Simulation summary

LaScO2Te [I4mm] / HSE06 hybrid DFT / volume per atom: 19.2 Å³ per atom
Zr2MnCo6Sn3 [Immm] / PET-OMat-S (machine-learned potential) / volume per atom: 14.9 Å³ per atom
CuHg2GaS4 [I-4] / r2SCAN+rVV10+SOC / volume per atom: 21.5 Å³ per atom
YHfIn2 [P4/mmm] / DFT-LDA / volume per atom: 22.3 Å³ per atom
ScCu4Al [F-43m] / r2SCAN meta-GGA / volume per atom: 13.6 Å³ per atom
ZrV5Ga2N2 [Amm2] / PET-OMat-S (machine-learned potential) / volume per atom: 12.8 Å³ per atom
CaGaAlS4 [P4/nbm] / HSE06 hybrid DFT / volume per atom: 22.1 Å³ per atom
ordered Mg0.25Cd0.75S [P-43m], -0.8% (001) biaxial strain / r2SCAN meta-GGA / volume per atom: 24.6 Å³ per atom
ordered Ba0.5Ca0.5As [P-6m2], -2% uniaxial deformation along [1-100] / r2SCAN meta-GGA / volume per atom: 31.3 Å³ per atom
GeSiC2 [P-6m2], +1.5% uniaxial strain along [1-100] / PET-OMAD-S+D3(BJ) (machine-learned potential) / volume per atom: 14.2 Å³ per atom
Sc2ZrIn [P4/mmm], +1% (001) biaxial strain / PET-OMAD-S (machine-learned potential) (remark: doubtful: it relaxed to a cell whose proportions differ from the given one's by over 8%) / volume per atom: 22.4 Å³ per atom
Ti2Co2Al [Immm] / HSE12s / volume per atom: 13.3 Å³ per atom
AgAu5Ga2 [I4/mmm] / PET-MAD-S 1.6 (machine-learned potential) (remark: doubtful: it relaxed to a cell whose proportions differ from the given one's by over 8%) / volume per atom: 17.5 Å³ per atom
monoclinic Ga2S3 [Cc] / BEEF-vdW / volume per atom: 23.0 Å³ per atom [lab value: volume 21.34 Å³/atom (294 K, diffraction)]
sodium metaniobate (NaNbO3) [R3m] / r2SCAN+D3(BJ)-ATM / volume per atom: 12.4 Å³ per atom [lab value: NaNbO3 (Pbcm): volume 11.89 Å³/atom (diffraction)]
Na2In3Br5 [C2/m] / r2SCAN+SOC / volume per atom: 32.1 Å³ per atom
MnAlSi [I4/mmm] / optB86b-vdW / volume per atom: 13.6 Å³ per atom
RuO2 [P42/mnm] / WC / volume per atom: 10.4 Å³ per atom [lab value: volume 10.45 Å³/atom (diffraction)]
HfTi3Si2C6 [P3m1], +1.5% (0001) biaxial strain / DFT-LDA / volume per atom: 12.4 Å³ per atom
CuBiOTe [P4/nmm], -1.5% uniaxial deformation along [100] / PET-MAD-S 1.6 (machine-learned potential) / volume per atom: 19.5 Å³ per atom
Cs2MoF5 [P4/mmm], +1.5% (001) biaxial strain / r2SCAN+D3(BJ)-ATM (remark: not the ground state) / volume per atom: 23.2 Å³ per atom
Al2ScSn [P4/mmm] / SOGGA / volume per atom: 18.7 Å³ per atom
RbGeSbI6 [P312] / SevenNet-0 (machine-learned potential) / volume per atom: 49.6 Å³ per atom
La5Ta2O12 [C2/m] / r2SCAN meta-GGA / volume per atom: 15.6 Å³ per atom